Computed values

According to AM05, a (001)-oriented surface of monoclinic hafnium oxide in #14 (film thickness 7.8 Å) has an ionization potential of 7.03 eV. According to HSE06@PBE, a 2D slab of Ga3Te2S has an ionization potential of 5.91 eV. According to TPSS, a (001)-oriented surface of rock-salt magnesium telluride (film thickness 17.9 Å) has an ionization potential of 4.96 eV. At the PBE+D3(BJ) level, a (0001)-oriented surface of beta-silicon nitride (film thickness 7.3 Å) shows an ionization potential of 5.77 eV. According to GGA-PBEsol, a (0001)-oriented surface of hexagonal yttrium oxide in #164 (film thickness 17.3 Å) has an ionization potential of 6.36 eV. At the SCAN level, a (11-20)-oriented surface of GaAlBAs3 in #156 (film thickness 9.6 Å) shows an ionization potential of 5.22 eV. According to GGA-PBEsol, a (001)-oriented surface of rock-salt strontium oxide in #225 (film thickness 7.7 Å) has an ionization potential of 3.65 eV. According to r²SCAN+rVV10, a 2D slab of MoSSe in #164 (2-layer-thick film) has an ionization potential of 4.80 eV. According to HSEsol, the (001) surface of AgReO4 in I41/a (8.7 Å film) has an ionization potential of 8.73 eV. At the GGA-PBEsol level, a (11-20)-oriented surface of BaSrPI in #160 (film thickness 9.2 Å) shows an ionization potential of 3.28 eV. At the GGA-PBE level, a sheet of Hf3TiS8 in P-3m1 (3 layers) shows an ionization potential of 6.33 eV. According to HSE06@PBE, a 2D slab of Ga2TeSe in #160 (2-layer-thick film) (remark: doubtful) has an ionization potential of 5.18 eV. According to r²SCAN+rVV10, a sheet of Sb2Se3 in Pnma (3 layers) has an ionization potential of 5.16 eV. As measured, Sb2Se3 (orthorhombic, Pbnm setting, Pnma) has an ionisation energy of 5.13 eV ((100) face, XPS valence band edge and secondary electron cut-off). At the DFT-LDA level, a sheet of CoIrCl6 in C2 (2 layers) shows an ionization potential of 6.41 eV. According to DFT-LDA, a (001)-oriented surface of TiGe2O6 in #5 (film thickness 11.6 Å) (remark: doubtful: the cells may differ in a second way, such as a distortion that only some of them made, so their differences needn't come from the stated change) has an ionization potential of 8.63 eV. According to GGA-PBEsol, a 2D slab of WMo2S4Se2 has an ionization potential of 5.66 eV.